trigonal LiNbO$_{3}$ (P = 3 GPa) was studied in PBEsol (remark: without LO-TO splitting), where its ω$_{max}$(Γ) equals 886 cm^-1. When LiNbO3 (R-3) at ambient pressure is measured, the highest zone-centre phonon is 738 cm⁻¹ (powder, Raman scattering).
T2-B$_{2}$SiV$_{5}$ (uniaxial strain ε = +1% along [110]) was studied in PBEsol, where its calculated electronic band gap equals 0.00 eV.
Within PET-OMat-S (machine-learned potential), Ge$_{4}$TaV (No. 26) is found to have a heat of formation of -0.15 eV atom⁻¹.
alpha-quartz SiO2 (P3221) (+0.5% biaxial strain in the (0001) plane) was studied in PBE+D4 (remark: doubtful: the differences between the cells may be largely numerical noise or rounding), where its hole conductivity effective mass (directional harmonic mean) equals 3.266 m₀.
Within PET-MAD-S 1.6 (machine-learned potential), AgInTe$_{2}$ (No. 115) (P = 0.5 GPa) is found to have a lowest Γ-point phonon frequency excluding acoustic modes (imaginary reported as negative) of 31.00 cm^-1.
InO$_{6}$Sr$_{2}$Ta (No. 225) was studied in PBE0, where its calculated E$_{g}$ (direct) equals 6.694 eV. When InO6Sr2Ta (P21/c) is measured, the band gap is 3.84 eV (powder, diffuse reflectance).
IrLa$_{2}$Pb$_{4}$Pd$_{3}$ (No. 99) was studied in PBE, where its density of states within about 0.2 eV of the Fermi energy equals 0.686 states/eV per atom.
Within PBEsol, tetragonal O$_{3}$RuSr (No. 140) is found to have a density of states within about 0.2 eV of the Fermi energy of 0.548 states/eV per atom, a spin polarisation near the Fermi level of -19.62 % and a largest atomic spin magnetic moment of 1.094 μB. In the lab, O3RuSr (Pnma) shows an ordered moment of 1.4 μB (for Ru, at a low temperature, by neutron diffraction, on a powder).
Within MACE-MPA-0 (machine-learned potential), B$_{2}$TaTi (No. 166) is found to have a heat of formation of -0.53 eV atom⁻¹.
Within MS2, Mn$_{3}$O$_{8}$Ru (No. 6) (remark: not the ground state; doubtful: it includes the strain energy of another functional's geometry) is found to have a heat of formation of -1.74 eV atom⁻¹.
Within MACE-MPA-0 (machine-learned potential), AsBiO$_{6}$Ru$_{2}$ (No. 146) (under biaxial strain of -0.5% in the (0001) plane) (remark: doubtful: it relaxed to a cell whose proportions differ from the given one's by over 8%) is found to have an elastic strain energy of 0.335 meV atom⁻¹ and an average in-plane stress (tensile positive) of -0.833 GPa.
HfZrNb2N4 (P2/m) was studied in PBE (remark: doubtful: it includes the strain energy of another functional's geometry), where its heat of formation equals -1.37 eV atom⁻¹.